Calculated properties

- TaNb5N6 in P-6m2: MACE-MPA-0 (machine-learned potential) incompressibility 348 GPa
- trigonal GST225, +1% [1-100] uniaxial strain: PBE0@PBE calculated E_gap 0.94 eV; vs experiment: unstrained Ge2Sb2Te5 (hexagonal, P-3m1): optical gap = 0.5 eV
- Cd1 Mg1 O8 V3 in P6_3mc, hexagonal: PBE+U cell volume per atom 11.8 Å³/atom
- Fe2 Ta1 V1 in P4/mmm, tetragonal: PET-OMat-S (machine-learned potential) incompressibility 211 GPa
- Ga1 In1 Se2, isolated sheet, uniaxial ε = -1% along the shortest lattice translation: DFT (PBEsol) mean nearest-neighbor separation 2.549 angstrom, vertical distance between the top and bottom atoms 5.107 angstrom, smallest first-neighbour distance of gallium 2.492 angstrom, longest Ga–neighbour distance in the first coordination sphere 2.605 angstrom, transverse in-plane strain ε_trans 0.274 %
- Ag1 Li3 Mn2 O6 in C2/m, monoclinic: r2SCAN meta-GGA net magnetization 0.00 μ_B/atom
- B2 PdIn: PET-OMAD-S (machine-learned potential) formation energy from the elements -0.53 eV per atom; vs experiment: formation enthalpy = -122.8 kJ/mol (powder, 320 K, liquid-tin solution calorimetry)
- AgNbCl6, sheet, on the lattice of NaNbCl6: DFT (PBEsol) electron affinity χ 5.30 eV
- HgMg4Te5 in I-4: vdW-DF-cx directional harmonic mean hole mass ⟨1/m_h*⟩⁻¹ 0.355 m_e
- Bi1 Sb1 Se1 Te2, isolated sheet: rSCAN (remark: doubtful) electron affinity χ 4.48 eV
- In3 P1 Sb2 in Cmmm, orthorhombic: MACE-MPA-0 (machine-learned potential) (remark: doubtful: the cell's symmetry or starting geometry may have kept it from a lower structure) highest zone-center phonon frequency of the computed cell 189.4 cm^-1, energy relative to the ordered I4/mmm structure 20.98 meV atom⁻¹
- As2 Ga2 In3 N3 in Imm2, orthorhombic: DFT (PBE) cell volume per atom 18.8 Å³/atom
- rock-salt CaS in Fm-3m: GLLB-SC calculated E_g^dir 5.505 eV; vs experiment: smallest direct gap = 5.3 eV
- Cu2 Zn1 in I4/mmm, tetragonal: revPBE mean density of states in a window of roughly ±0.2 eV centred on E_F 0.304 states/eV per atom, avg. Fermi velocity v_F 10.79 10⁵ m/s
- cubic KPbCl3: DFT (PBEsol) calculated E_g^dir 1.750 eV
- Ba2 O6 Sn1 Ti1 in Pmm2, orthorhombic, (010) plane strained biaxially by -0.5%: PET-OMat-S (machine-learned potential) cell volume per atom 14.0 Å³/atom
- Ge3 N8 Si3 in Imm2, orthorhombic, (001) plane strained biaxially by -2.25%: DFT (PBE) calculated E_g^dir 2.278 eV
- Co1 Mg2 O3 in Immm, orthorhombic: PBE+U a 2.982 angstrom, b 4.329 angstrom, unit-cell edge length c 8.956 angstrom
- matlockite (PbFCl) in P4/nmm: DFT (PBEsol) cell volume per atom 19.8 Å³/atom; vs experiment: volume = 20.31 Å³/atom (diffraction)
- beta-YPS: DFT (PBEsol) calculated E_g^dir 4.837 eV
- D022 tantalum trialuminide: SevenNet-0 (machine-learned potential) cell volume per atom 16.0 Å³/atom; vs experiment: volume = 15.75 Å³/atom (293 K, diffraction)
- Hf1 O8 Ti1 Zr2 in I-42m, tetragonal, (110) plane strained biaxially by -1%: DFT (PBEsol) a 5.025 angstrom, unit-cell edge length c 10.26 angstrom, ρ 6.882 g/cm^3, mean nearest-neighbor separation 1.974 angstrom, smallest first-neighbour distance of hafnium 2.152 angstrom, longest Hf–neighbour distance in the first coordination sphere 2.200 angstrom
- titanium monoarsenide in P6_3/mmc, hexagonal, (0001) plane strained biaxially by +2%: DFT (PBE) cell volume per atom 17.8 Å³/atom
- Ba1 C2 Mg1 O6 in R-3c, rhombohedral, 8 GPa: DFT (PBEsol) calculated E_gap 4.27 eV